Simulation summary

r2SCAN+rVV10 run on Ti4C3 (#166) finished: volume = 11 Å^3/atom
r2SCAN run on BaSnCuSe3 (#11), -2% (010) biaxial strain finished: volume = 26 Å^3/atom
PET-MAD-S 1.6 (machine-learned potential) run on Hg3Be5S7Se (#156) finished: volume = 19 Å^3/atom
rev-vdW-DF2 run on GeS (#216) finished: volume = 28 Å^3/atom; vs measured: GeS (Pnma): volume = 20.48 Å³/atom (diffraction)
PBEsol run on Pt5NiP (P4/mmm) finished: volume = 15 Å^3/atom
PBEsol run on V2CrFe9 (#123) (remark: doubtful: it relaxed to a cell whose proportions differ from the given one's by over 8%) finished: volume = 11 Å^3/atom
r2SCAN run on SrIrGe3 (I4mm), +0.75% uniaxial strain along [110] finished: volume = 20 Å^3/atom
PBEsol run on Ti2TaMo5 (#131) finished: volume = 16 Å^3/atom
PET-MAD-S 1.6 (machine-learned potential) run on LaCo2B2 (#139), +3% axial strain in the [001] direction finished: volume = 13 Å^3/atom
HSE06 run on Sr2Ga2Bi (#65), +2% (001) biaxial strain finished: volume = 30 Å^3/atom
SevenNet-l3i5 (machine-learned potential) run on NiAu (#166) finished: volume = 15 Å^3/atom
r2SCAN run on tetragonal InTe, -0.8% (100) biaxial strain finished: volume = 33 Å^3/atom; vs measured: unstrained InTe (Fm-3m): volume = 29.22 Å³/atom (diffraction)
HSE12s+SOC run on TaSi2 (Cmcm) finished: volume = 15 Å^3/atom; vs measured: TaSi2 (P6422): volume = 14.47 Å³/atom (diffraction)
MACE-MPA-0 (machine-learned potential) run on Hg3Zn5S6Se2 (#156), -1.6% (0001) biaxial strain finished: volume = 23 Å^3/atom
SevenNet-l3i5 (machine-learned potential) run on BaGa4O7 (#31), +0.5% (001) biaxial strain finished: volume = 15 Å^3/atom
N12 run on URhSn (#189) finished: volume = 21 Å^3/atom
HSE06 run on HfScIr2 (#131) finished: volume = 17 Å^3/atom
PBEsol run on Ta4RuCo7 (P2/m) finished: volume = 13 Å^3/atom
r2SCAN+D3(BJ) run on C10H4F2O2S (#62), at 1.5 GPa finished: volume = 10 Å^3/atom; vs measured: C10H4F2O2S (Pnma) at ambient pressure: volume = 11.22 Å³/atom (120 K, diffraction)
SevenNet-0 (machine-learned potential) run on Mn6FeInO2 (#225), -3.6% (001) biaxial strain finished: volume = 16 Å^3/atom
HSE06+D3 run on LiYBr4 (P2/m), +2% uniaxial strain along [010] finished: volume = 31 Å^3/atom
PBEsol+D3 run on SrAg2S2 (#139) finished: volume = 20 Å^3/atom
SevenNet-l3i5 (machine-learned potential) run on HfTa2TiO8 (P2/m), at 7.5 GPa finished: volume = 12 Å^3/atom
PBEsol run on orthorhombic-I ZrO2, +1.6% (001) biaxial strain finished: volume = 11 Å^3/atom; vs measured: unstrained ZrO2 (P21/c): volume = 11.70 Å³/atom (diffraction)